According to HSE12s, trigonal Y3PdZn2 (No. 164) has a volume of 22.7 Å³/atom.
At the PET-OMAD-S (machine-learned potential) level, monoclinic strontium peroxide (No. 15) (at 7.5 gigapascals) shows a volume of 12.7 Å³/atom. Experimentally, SrO2 (I4/mmm) at ambient pressure has a volume of 13.76 Å³/atom (diffraction).